First-principles data

compound; symmetry; system; measured; theory; remark; result
orthorhombic Hf2Te; Cmcm; -; -; AM05; -; calculated bandgap energy 0.00 eV
orthorhombic Hf4Ru3Co; Pmmm; -0.5% isotropic strain within the (001) plane; -; PBEsol; -; "electronic density of states near the Fermi level (within about 0.2 eV) 0.530 states/eV per atom; spin polarization ratio near the Fermi energy 23.64 %; maximum local spin moment 0.594 μB; strain energy Es 0.888 meV per atom; average of the two in-plane principal stresses (tension taken as positive) -1.711 GPa"
rhombohedral W2CoNiSi2; R-3m; in the unit cell of Ta2CoNiSi2; -; r2SCAN; -; electronic density of states near the Fermi level (within about 0.2 eV) 0.974 states/eV per atom
orthorhombic ScGa2InN4; Pmm2; -; -; PBEsol; -; "onset of the high-absorption region (α ≥ 10/μm) 2.889 eV; reflectivity at 589 nm 23.66 %; refractive index at 589 nm 2.873; k (589 nm) 0.231; refractive index at 193 nm 1.986; k (193 nm) 1.825"
hexagonal Hf6GeAs2; P-6; -; -; r2SCAN; -; "theoretical density 12.51 g/cm^3; mean nearest-neighbor separation 2.751 Å"
orthorhombic SrAg2AlSe4; I222; -; -; r2SCAN; -; electronic density of states near the Fermi level (within about 0.2 eV) 0.321 states/eV per atom
monoclinic Ba4SiBr4; C2/m; in the unit cell of Ba4SiCl4; -; HSE06; -; calculated bandgap energy 0.51 eV
tetragonal GeTe; I4/mmm; -; GeTe (amorphous): optical gap = 0.5 eV (300 K, photon energy where absorption coefficient is 100 cm-1, optical absorption); HSE06; -; calculated bandgap energy 0.00 eV
monoclinic NaGaCl3Br; Cm; under uniaxial strain of -2.4% in the [010] direction; -; PBEsol; -; "strain energy Es 1.164 meV per atom; uniaxial stress σ (positive in tension) -0.235 GPa"
V2WNb2; R-3m; -; -; HSE06; -; enthalpy of formation 0.02 eV atom⁻¹
monoclinic C2H8MnN2O4Te2; P21/c; at 8 gigapascals; -; rVV10; -; "direction-averaged hole mass mh (harmonic mean) 1.021 m_e; maximum local spin moment 4.081 μB"
rhombohedral HgMoF6; R-3; -; -; PBEsol; -; volume 19.6 Å³ per atom
tetragonal Ta5WMn4; P4/mmm; at 6 gigapascals; -; HISS; -; volume 14.4 Å³ per atom
half-Heusler MgCuSb; -; +1.5% isotropic strain within the (001) plane; -; PET-OMat-S (machine-learned potential); without LO-TO splitting; maximum zone-center phonon frequency (no LO-TO splitting) 210 cm^-1
tetragonal Nd2MnReGe2; P-4m2; -; -; PET-OMat-S (machine-learned potential); -; enthalpy of formation -0.42 eV atom⁻¹
triclinic C16H11ClO; P1; -; -; HSE06+D3; -; calculated bandgap energy 3.18 eV
cubic PtZn7; Fm-3m; +1% isotropic strain within the (110) plane; -; PBEsol; doubtful: the k-mesh, or the interpolation on it, may be too coarse; "strain energy Es 1.226 meV per atom; average of the two in-plane principal stresses (tension taken as positive) 1.831 GPa"
tetragonal KNaMnH6; I-4m2; -; -; PBEsol; -; magnetic moment 0.33 μ_B/atom
rhombohedral Hf2TlN; R3m; -; -; RPA@PBEsol; doubtful: it includes the strain energy of another functional's geometry; enthalpy of formation -0.88 eV atom⁻¹
rhombohedral AgIn4I5; R-3m; -; -; PET-OMat-S (machine-learned potential); -; enthalpy of formation -0.51 eV atom⁻¹
MgHg3S4; R3m; on the lattice of MgCd3S4; -; PBEsol; doubtful: the gap is so narrow that the bands may be crossed or inverted; calculated bandgap energy 0.03 eV
cubic perovskite RbCaH3; -; +1.6% isotropic strain within the (001) plane; -; TPSS; doubtful; direction-averaged hole mass mh (harmonic mean) 1.874 m_e
spinel Sc2CdS4; -; -; -; revTPSS; -; electron effective mass m* 0.26 m_e
trigonal Zr6Ge2N; P-31m; -; -; SevenNet-0 (machine-learned potential); without LO-TO splitting; maximum zone-center phonon frequency (no LO-TO splitting) 367 cm^-1
orthorhombic CdZr3O; Cmcm; in the unit cell of MgZr3O; -; LDA; -; electronic density of states near the Fermi level (within about 0.2 eV) 0.762 states/eV per atom
orthorhombic CdHgZn3Se5; Imm2; (001)-plane biaxial strain: +3%, cell clamped out of plane; -; r2SCAN; -; electron effective mass m* 0.08 m_e
cubic Ca3GeO5; P-43m; -0.5% isotropic strain within the (001) plane; -; PBEsol; -; volume 14.2 Å³ per atom
monoclinic InNbO4; P2/c; -; -; revTPSS; -; electron effective mass m* 1.09 m_e
Nb7Mo; P4/mmm; -; -; MS0; -; volume 17.4 Å³ per atom
monoclinic CaNaAuGeS4; C2; -; -; GLLB-SC; doubtful; electron effective mass m* 0.69 m_e
α-PbO2-type GeO2; -; -; GeO2 (P42/mnm): volume = 9.26 Å³/atom (diffraction); PBEsol; -; volume 9.2 Å³ per atom
orthorhombic Zr4P3O; Cmmm; -; -; SevenNet-l3i5 (machine-learned potential); -; volume 17.4 Å³ per atom